At the GFN1-xTB (tight binding) level, ordered InP0.5As0.5 [P-4m2, no. 115] (remark: without LO-TO splitting) shows a highest phonon wavenumber at q = 0 (without LO–TO splitting) of 327 cm^-1.
At the PBE level, face-centered cubic ruthenium shows a mean atomic volume of 13.9 Å^3/atom. In the lab, Ru (P63/mmc) shows a volume of 13.57 Å³/atom (diffraction).
According to LDA (VWN), Co3Pd [C2/m] (no spin) has a density of states within about 0.2 eV of the Fermi energy of 2.462 states/eV per atom and a ⟨vF⟩ of 1.978 10⁵ m/s.
At the SCAN level, theta-alumina [C2/m, no. 12] (+1.6% (001) biaxial strain) shows a directionally averaged hole effective mass (harmonic mean) of 3.889 m₀.
At the PBE level, TiGeO4 [Cmmm, no. 65] shows a calculated Eg^dir of 1.292 eV.
At the RPBE level, AlGaCu2O4 [P-3m1, no. 164] shows a calculated Eg^dir of 1.726 eV.
At the MACE-MPA-0 (machine-learned potential) level, Cu2Ni2Co [R3m, no. 160] (-1.5% (0001) biaxial strain) shows a strain energy Es of 6.288 meV atom⁻¹ and a direction-averaged in-plane stress σip (positive for tension) of -6.202 GPa.
At the PBE level, MoRu11 [Pmm2, no. 25] (under uniaxial strain of +2% in the [100] direction) shows a density of states within about 0.4 eV of the Fermi energy of 0.874 states/eV per atom, a strain energy Es of 7.198 meV atom⁻¹ and a stress along the uniaxial loading direction (positive for tension) of 8.302 GPa.
According to PBEsol, WSnS2Te2 [P3m1, no. 156] (remark: doubtful: it includes the strain energy of another functional's geometry) has a heat of formation of -0.25 eV/atom.
At the PBE0 level, Li2MnSiO4 (lithium manganese silicate) [Fmm2, no. 42] (+1% (100) biaxial strain) shows a magnetic moment per atom of 0.00 μB/atom.
At the PBEsol level, Al2YLaO6 [I-42m, no. 121] (+1.6% (001) biaxial strain) (remark: doubtful) shows a directionally averaged hole effective mass (harmonic mean) of 2.304 m₀.
According to LDA, Bi2Ru2O7 [Fd-3m] (-1.5% biaxial strain in the (110) plane, other dimensions held) has a strain energy Es of 8.800 meV atom⁻¹ and a direction-averaged in-plane stress σip (positive for tension) of -7.882 GPa.